First-principles data

Calculations on a substitutional Se impurity at the O site (site 2 of 4) in orthorhombic Ga<sub>2</sub>GeO<sub>5</sub> (Pnnm) (substituted fraction x = 1/20) with GGA-PBEsol yield a substitution energy E<sub>sub</sub> of 3.76 eV.
With GGA-PBEsol, we obtain for the (10-10) surface plane of hexagonal MoPd<sub>5</sub> (P-62m) (16.5-Å-thick slab) a D(E) averaged from about 0.2 eV below to about 0.2 eV above E<sub>F</sub> of 1.010 states/eV per atom.
With PBEsol+D3(BJ), we obtain for a neutral Al-site vacancy in orthorhombic AlBiO<sub>4</sub> (Cmmm) (24-atom supercell) a net magnetic moment of the simulation cell (spin only) of 2.976 Bohr magnetons and a largest on-site spin moment of 0.522 Bohr magnetons.
With r2SCAN+rVV10, we obtain for the (1 0 0) surface plane of tetragonal CaFeCoC<sub>2</sub> (I-4m2) (5.1-Å-thick slab) (remark: doubtful: it includes the strain energy of another functional's geometry) an E<sub>surf</sub> of 2.41 J/m².
With HSE, we obtain for the (1 0 0) surface plane of tetragonal AgBiSTe (P4/nmm) (9.4-Å-thick slab) a conduction band minimum below the vacuum level of 4.46 eV.
With r²SCAN, we obtain for monoclinic KMo<sub>2</sub>O<sub>2</sub>Cl<sub>7</sub> (C2/c) a formation energy from the elements of -1.57 eV atom⁻¹.
With BEEF-vdW, we obtain for a substitutional As impurity at the S site (site 1 of 3) in triclinic HfSnS<sub>3</sub>Se (P-1) (substituted fraction x = 1/12) (remark: doubtful: it includes the strain energy of another functional's geometry) a substitution energy E<sub>sub</sub> of 1.92 eV.
With r²SCAN, we obtain for a substitutional Ga impurity at the Zn site in rhombohedral ordered Cd<sub>0.8</sub>Zn<sub>0.2</sub>O (R3m) (substituted fraction x = 1/4) a substitution energy E<sub>sub</sub> of -1.15 eV.
Calculations on Y3MoO6 (R-3) with GGA-PBEsol yield a formation energy from the elements of -3.08 eV atom⁻¹.
Calculations on the (110) surface of Ti4IrCu (P4/mmm) (4.2 Å film) with r2SCAN+SOC yield an E<sub>surf</sub> of 2.12 J/m².
Calculations on rhombohedral Ga<sub>4</sub>BAs<sub>5</sub> (R3m) with GGA-PBEsol yield a calculated HOMO-LUMO gap of 0.000 eV.
Calculations on neutral Sn on the As site in triclinic AuSnAs (P1) (36-atom supercell) with HSE yield a calculated HOMO-LUMO gap of 0.000 eV.
With TM, we obtain for the (11-20) surface of SrRhAs (P63/mmc) (4.2 Å film) an E<sub>vac</sub> − E<sub>F</sub> of 3.33 eV.
With r²SCAN, we obtain for a neutral Cr-site vacancy (site 3 of 3) in pseudo-hollandite TlCr<sub>5</sub>S<sub>8</sub> (28-atom supercell) (remark: not the ground state) a mean outward displacement of first-shell atoms from the defect site of 0.095 angstrom and a largest atomic shift in the host crystal of 0.643 angstrom.
Calculations on the (1 0 0) surface plane of monoclinic MnFeSi<sub>2</sub> (P2<sub>1</sub>) (8.9-Å-thick slab) with PBEsol+DMFT yield a largest long-lived d-shell local moment in the paramagnetic state of 2.830 Bohr magnetons and a largest instantaneous d-shell moment m<sub>inst</sub> of 3.110 Bohr magnetons.
With GGA-PBEsol, we obtain for a substitutional Na impurity at the Ca site in cubic Ca<sub>2</sub>PtAu (Fm-3m) (substituted fraction x = 1/16) a substitution energy E<sub>sub</sub> of 1.21 eV.
With GGA-PBEsol, we obtain for a substitutional Lu impurity at the In site in tetragonal indium monobismuthide (P4/nmm) (Lu doping level: 25%) a D(E) averaged from about 0.4 eV below to about 0.4 eV above E<sub>F</sub> of 0.509 states/eV per atom.
Experiment gives YbMnSb2 (orthorhombic Pnma) an ordered moment of 3.17 μB (single crystal, for Mn, single-crystal neutron diffraction). Calculations on tetragonal YbMnSb<sub>2</sub> (P4/nmm) with r²SCAN yield a largest on-site spin moment of 4.045 Bohr magnetons.
With r²SCAN, we obtain for the (1 0 1) surface plane of tetragonal HfTa<sub>5</sub>Mo<sub>4</sub> (P4/mmm) (9.5-Å-thick slab) a D(E) averaged from about 0.2 eV below to about 0.2 eV above E<sub>F</sub> of 0.994 states/eV per atom.
With vdW-DF2, we obtain for tetragonal CrTaF<sub>6</sub> (P4/mmm) a net magnetization of 0.31 μB/atom.
With r2SCAN+D3(BJ), we obtain for monoclinic Sn<sub>2</sub>TiS<sub>4</sub>Te<sub>2</sub> (C2/m) a theoretical density of 4.762 g/cm3, a ⟨d<sub>NN</sub>⟩ of 2.579 angstrom, an a of 14.82 angstrom, a lattice constant b of 3.646 angstrom, a lattice parameter c of 9.081 angstrom and a β (conventional cell) of 108.1 °.
With r2SCAN+rVV10, we obtain for the (1 1 0) surface plane of tetragonal Y<sub>4</sub>RuNi<sub>3</sub> (P4/mmm) (9.5-Å-thick slab) (remark: doubtful: it includes the strain energy of another functional's geometry) an E<sub>surf</sub> of 1.54 J/m².
Calculations on a neutral Ni-site vacancy in trigonal NiCuAl<sub>3</sub> (P3m1) (30-atom simulation cell, with respect to the elemental phases) with GGA-PBEsol yield a formation energy of 2.16 eV.
Calculations on Bi substituting for Sn in Ni6SnSe2 (Cm) (1 in 4) with SOGGA yield a D(E) averaged from about 0.4 eV below to about 0.4 eV above E<sub>F</sub> of 0.762 states/eV per atom.